DFT results

MnGa$_{2}$Ge (#136) / PBE / volume 17 Å³/atom
α-cobalt metal (#194), biaxial ε$_{∥}$ = +1.2%, (0001) plane / LDA / net magnetic moment 1.5 μB/atom; vs measured: unstrained Co (hcp, P63/mmc): saturation moment per atom 1.7 μB
Ba$_{2}$TiPbO$_{6}$ (#38), -4.5% axial strain in the [100] direction / MACE-MPA-0+D3(BJ) (machine-learned potential) / energy relative to the unstrained cell 15.99 meV/atom / uniaxial stress, positive in tension -7.388 GPa
sodium ferrate(VI) (Na$_{2}$FeO$_{4}$) (#63), (001) plane strained biaxially by -2.4%, remaining dimensions unchanged / HSE06 / largest spin moment on one atom 1.481 μB
pyrite-type PdS2 (Pa-3) / MACE-MPA-0 (machine-learned potential) / volume 17 Å³/atom; vs measured: PdS2 (Pbca): volume 18.99 Å³/atom (diffraction)
HgPbO$_{3}$ (#155), biaxial ε$_{∥}$ = -1%, (0001) plane / PBEsol (remark: doubtful) / density of states within about 0.2 eV of the Fermi level 0.170 states/eV per atom
NaCoCl$_{3}$ (#63), biaxial ε$_{∥}$ = -0.8%, (001) plane / PBEsol / lattice constant a 3.529 Å / lattice constant b 11.95 Å / lattice constant c 8.983 Å / density 3.302 g/cm³ / mean distance to the nearest neighbour 2.473 Å / shortest distance from Na to its first shell of neighbours 2.772 Å
Cd$_{3}$SeTe$_{2}$ (#164), under 1.5 GPa pressure / PBEsol / calculated band gap 0.0 eV
akimotoite (magnesium metasilicate) (#148) / PET-MAD-S 1.6 (machine-learned potential) / volume 9 Å³/atom; vs measured: volume 8.75 Å³/atom (diffraction)
Ge$_{2}$BiSb$_{3}$Te$_{8}$ (#160), (0001) plane strained biaxially by +1.5%, remaining dimensions unchanged / rev-vdW-DF2 / energy relative to the unstrained cell 3.997 meV/atom / mean in-plane stress, positive in tension 1.354 GPa
HfTi2TaSi4 (Pmmm), at 16 GPa / PBEsol / calculated band gap 0.0 eV
MgCu$_{2}$Se$_{2}$ (#115), +1% axial strain in the [100] direction / rSCAN / energy relative to the unstrained cell 0.415 meV/atom / uniaxial stress, positive in tension 0.592 GPa
AuCuSn8 (C222), -1% uniaxial strain along [100] / PBE / calculated band gap 0.0 eV
aluminum orthotantalate (AlTaO$_{4}$) (#60), biaxial ε$_{∥}$ = +0.5%, (001) plane / PET-MAD-S 1.6 (machine-learned potential) / volume 10 Å³/atom; vs measured: unstrained AlTaO4 (Pbcn): volume 10.06 Å³/atom (diffraction)
PbFCl-type neodymium oxide chloride, +1.5% axial strain in the [100] direction / PET-OMat-S (machine-learned potential) / volume 19 Å³/atom; vs measured: unstrained NdOCl (P4/nmm): volume 18.25 Å³/atom (diffraction)
molybdenum(IV) telluride (MoTe$_{2}$) (#205) / PBE / net magnetic moment 0.7 μB/atom